Computed values

Formula  Space group  Case  measured  Method  Remark  Result
Ba2Sn3O8  C2/m  -  -  r2SCAN+D3(BJ)-ATM  without LO-TO splitting  highest zone-center phonon frequency 623 cm⁻¹
B2 VRu  Pm-3m  +2% biaxial strain in the (110) plane  unstrained VRu (Pm-3m): volume = 13.37 Å³/atom (diffraction)  PET-OMat-S (machine-learned potential)  -  volume 13.8 Å³ per atom
antiperovskite Sr3SnO  Pm-3m  -  -  r2SCAN meta-GGA  -  volume 27.3 Å³ per atom
LuCuSi  P63mc  -  -  MS0  -  formation energy -0.56 eV per atom
AuAlSe2  P42/m  -  -  vdW-DF2  -  elastic constant C13 7.57 GPa; elastic constant C33 48.41 GPa; elastic constant C44 5.38 GPa; Poisson's ratio (Hill average) 0.264; longitudinal speed of sound in a polycrystal 1.960 km/s; transverse speed of sound in a polycrystal 1.109 km/s
CaNi4O8  R-3m  -1.5% uniaxial strain along [0001]  -  rev-vdW-DF2+U  -  net magnetic moment 0.15 μB per atom
ZrSiSb2  Amm2  -  -  r2SCAN meta-GGA  -  resistivity times mean free path, ρλ (mean over directions) 54.69 10⁻¹⁶ Ω m²
ZrNbN2  P4/mmm  [110]–[001] shear strain: +1.12%  -  HSE06 hybrid DFT  -  calculated band gap 0.00 eV
BaAlSb2O8  P-3m1  -  -  r2SCAN meta-GGA  -  density of states within about 0.4 eV of the Fermi level 0.775 states/eV per atom
Ti3Mo5  Fmmm  -  -  r2SCAN meta-GGA  -  volume 15.7 Å³ per atom
CuHg2GaSe3S  Cm  -  -  PET-OMat-S (machine-learned potential)  -  shear modulus (Hill average) 19.96 GPa; Young's modulus (Hill average) 53.03 GPa; highest zone-centre vibration of the computed cell 281.5 cm⁻¹; Poisson's ratio (Hill average) 0.328; longitudinal speed of sound in a polycrystal 3.454 km/s; transverse speed of sound in a polycrystal 1.746 km/s
Hf2N2Se  P63/mmc  -  -  r2SCAN+D3(BJ)  -  volume 14.8 Å³ per atom
CaLaAg2  Fm-3m  -  -  r2SCAN meta-GGA  -  formation energy -0.31 eV per atom
BeHg3Te4  P-4m2  -  -  N12-SX  -  calculated smallest direct gap 0.519 eV
PdBr4  I41md  -  -  rev-vdW-DF2  -  density of states within about 0.2 eV of the Fermi level 1.155 states/eV per atom
ZrMo2S8  C2/m  -  -  HSE06+D3(BJ)  without LO-TO splitting  highest zone-center phonon frequency 512 cm⁻¹